First-principles data

RbNaPb$_2$As$_2$(11$\bar{2}$0) surface (P3m1), 10.7 Å slab
functional: r2SCAN
calculated smallest direct gap: 0.511 eV

BaTeSe$_2$(0 0 1) surface (C2/c), 10.8 Å slab
functional: PBEsol
calculated smallest direct gap: 0.565 eV

TiMo$_4$S$_8$Se$_2$ (Cm), freestanding sheet, 1-layer-thick film
functional: HSE06+D3(BJ)
calculated smallest direct gap: 0.207 eV

Pb$_3$S$_2$Se(0 1 0) surface (P2$_1$/m), 9.0 Å slab
functional: HSE06
remark: doubtful: the cells may differ in a second way, such as a distortion that only some of them made, so their differences needn't come from the stated change
calculated smallest direct gap: 1.429 eV

HfSn$_2$PtSe$_8$ (Cm), freestanding sheet, 1-layer-thick film
functional: rVV10
calculated smallest direct gap: 0.887 eV

MgBeSn$_2$As$_4$ (I$\bar{4}$)
functional: HISS
calculated smallest direct gap: 1.553 eV

MgZrN$_2$(1 1 0) surface (I4$_1$/amd), 11.0 Å slab
functional: HISS
calculated smallest direct gap: 2.435 eV

anatase-type TaNO(1 0 0) surface, 7.8 Å slab
functional: PBEsol
calculated smallest direct gap: 1.961 eV
measured: bulk TaNO (C2/m): smallest direct gap 2.59 eV (powder, optical)